Q: What does PBEsol give for ScInN₂(112̄0) (#156) (7.1 Å film)?
A: The mean distance to the closest neighbouring atom is 2.053 Å, the slab thickness between the outermost nuclei is 5.444 Å and the minimum distance between any two atoms is 2.003 Å.

Q: What does PBEsol give for a sheet of 3R-NbSe2 (R3m) (3 layers) (remark: doubtful: the result may have an error that comes from the set-up or the analysis)?
A: The E_vac − E_F is 5.62 eV.
Experiment gives NbSe2 (P63/mmc) a work function of 5.9 eV.

Q: What does PBE give for a neutral Sn vacancy (site 2 of 2) in Sn3N4 (P31c) (28-atom cell, N-rich) (remark: doubtful: it includes the strain energy of another functional's geometry)?
A: The formation energy is 8.66 eV.

Q: What does r2SCAN+D3(BJ) give for Al(311) (10.9 Å film)?
A: The E_vac − E_F is 4.34 eV.
In the lab, Al (Fm-3m) shows a work function of 4.08 eV (approximate, electrode metal).

Task: estimate the GLLB-SC result for α-quartz SiO₂.
Answer: calculated minimum direct band gap 10.03 eV
Experimentally, SiO2 (P42/mnm) has an optical gap of 8.75 eV (single crystal, 290 K, optical absorption threshold).

Task: estimate the HSE06@PBE result for a (100) slab of ZrO₂ (about 8 Å thick).
Answer: calculated band gap 5.49 eV

Task: estimate the HSEsol result for a neutral hafnium monovacancy (VHf) (7-fold site) in CdHfO₃ (#8) (30-atom cell).
Answer: calculated largest energy gap near the Fermi level 1.693 eV, calculated energy separation between the highest filled and lowest empty states 0.791 eV, total spin moment m_s of the cell 2 μ_B and maximum local spin moment 0.621 μ_B

Q: What does revPBE give for a neutral Mn vacancy in MnFeCoSi (F-43m) (32-atom cell, from the pure elements) (remark: doubtful: it includes the strain energy of another functional's geometry)?
A: The formation energy is -0.08 eV.

Q: What does GFN1-xTB (tight binding) give for Si₅GeSn₄ (#160)?
A: The Hill shear modulus is 23.47 GPa, the Young's modulus (Voigt–Reuss–Hill average) is 63.04 GPa, the elastic constant C11 is 98.79 GPa, the elastic constant C12 is 49.78 GPa, the elastic constant C13 is 48.07 GPa and the elastic constant C33 is 112.4 GPa.

Task: estimate the r2SCAN+rVV10 result for rock-salt YSb (Fm-3m).
Answer: density of states N(E) averaged over approximately E_F ± 0.4 eV 0.125 states/eV per atom

Q: What does r2SCAN+D3(BJ) give for a two-dimensional crystal of In₂TeSe (#8) (2 layers)?
A: The hole eff. mass (directional harmonic avg.) is 2.846 m0.

Q: What does MEAM (force field) give for Mn₂Fe₃(001) (#69) (9.9 Å film)?
A: The specific surface energy is 2.32 J/m².

Task: estimate the r2SCAN result for Cd₃Hg₂SeTe₄ (#119).
Answer: calculated minimum direct band gap 0.230 eV

Task: estimate the PBE result for Co₂PBr(112̄0) (#187) (4.9 Å film).
Answer: mean distance to the closest neighbouring atom 2.191 Å, slab thickness between the outermost nuclei 5.002 Å and minimum distance between any two atoms 2.137 Å

Q: What does optB88-vdW give for a two-dimensional crystal of Sn₂Ge₂Se₃Te (#6) (2 layers) (remark: doubtful)?
A: The EA is 3.76 eV.

Task: estimate the HSE06 result for a neutral H interstitial in Zn6S3SeTe2 (Pmm2) (24-atom cell) (remark: doubtful).
Answer: total spin moment m_s of the cell 0.500 μ_B and maximum local spin moment 0.109 μ_B

Task: estimate the PBE result for Ta₂ZrN₃(101̄0) (#189) (13.7 Å film).
Answer: density of states N(E) averaged over approximately E_F ± 0.2 eV 0.366 states/eV per atom

Task: estimate the r2SCAN result for Si3C (R3m).
Answer: volume 14.7 Å³/atom

Q: What does PBE give for NaLiCO₃ (#12)?
A: The volume is 11.5 Å³/atom.
As measured, NaLiCO3 (P1) has a volume of 10.78 Å³/atom (295 K, diffraction).

Q: What does PBE give for the neutral titanium self-interstitial (Tiᵢ) in Ba₂SnTiO₆ (#38) (30-atom cell) (remark: doubtful)?
A: The calculated largest energy gap near the Fermi level is 0.565 eV.

Q: What does MACE-MPA-0 (machine-learned potential) give for a neutral germanium monovacancy (VGe) (site 1 of 2) in SiGe₃O₈ (#71) (36-atom cell, from the pure elements)?
A: The formation energy is 10.35 eV.

Task: estimate the PET-OMAD-S (machine-learned potential) result for SnTe (#160).
Answer: volume 31.0 Å³/atom
In the lab, SnTe (Fm-3m) shows a volume of 31.45 Å³/atom (diffraction).

Task: estimate the PBEsol result for Nb₃S₄(0001) (#176) (5.0 Å film).
Answer: specific surface energy 1.21 J/m²

Q: What does MACE-MPA-0 (machine-learned potential) give for a lead atom occupying a gallium lattice site (PbGa) in CuCd₂GaSe₄ (#121) (1 in 4)?
A: The substitutional energy is 1.11 eV.

Q: What does PBE give for the (11-20) surface of InGa4Sb5 (R3m) (4.5 Å film)?
A: The E_vac − E_VBM is 4.83 eV.

Task: estimate the r2SCAN result for ThSc (#123).
Answer: volume 28.5 Å³/atom

Q: What does PBE+D3(BJ) give for a sheet of MoSeTe (P-3m1) (4 layers)?
A: The E_vac − E_VBM is 4.11 eV.

Task: estimate the PBEsol result for a germanium atom occupying an antimony lattice site (GeSb) in cuprostibite (Cu₂Sb) (1 in 8).
Answer: density of states N(E) averaged over approximately E_F ± 0.4 eV 0.295 states/eV per atom

Q: What does PBE give for a neutral Se-on-S antisite (site 3 of 5) in a sheet of TiSn3S7Se (36-atom cell, from the pure elements)?
A: The formation energy is 0.12 eV.

Q: What does PBE+D3(BJ) give for LaNbN₂Cl₂ (#160)?
A: The conduction-band effective mass is 1.55 m0.

Q: What does revPBE give for SnSi3S8 (C2)?
A: The hole eff. mass (directional harmonic avg.) is 1.746 m0 and the SnS₂–SiS₂ mixing energy (I4̄2d endmembers as reference) is -2.927 meV atom⁻¹.

Q: What does LDA give for WMo3S2Se6 (Cm)?
A: The calculated largest energy gap near the Fermi level is 0.781 eV and the calculated energy separation between the highest filled and lowest empty states is 0.781 eV.